Computed values

trigonal Sc2AlN3 [No. 164], (0001) biaxial strain, ε∥ = -1.5%, ε⊥ = 0 / GW (G0W0 from HSE06) / theoretical energy gap: 1.66 eV
Ca2RhZn3 [R-3m] / HSE / theoretical energy gap: 0.00 eV
trigonal palladium diselenide (PdSe2) [No. 164], constrained to the PdTe2 lattice / HSE / theoretical energy gap: 0.00 eV [lab value: PdSe2 (orthorhombic, Pbca): band gap 0.4 eV (polycrystal, thermal gap, p-type)]
cubic TiVMoIr [No. 216] / DFT-LDA / theoretical energy gap: 0.00 eV
In4GaAs5 [Imm2], -2% uniaxial strain along [100] / GGA-PBEsol / theoretical energy gap: 0.00 eV [lab value: Ga0.2In0.8As (alloy, F-43m): band gap 0.51 eV (film, 300 K, direct; epitaxial single crystal on (100) GaAs, n = 1e17-1e18 cm-3, electroreflectance)]
tetragonal La2Mn2O3Se2 [No. 139] / M06-2X / theoretical energy gap: 5.86 eV [lab value: optical gap 1.56 eV (single crystal, dark exciton)]
tetragonal TiSn2 [No. 139] / r²SCAN / theoretical energy gap: 0.00 eV
rhombohedral SnZnTe2 [No. 160] / r2SCAN0 / theoretical energy gap: 0.95 eV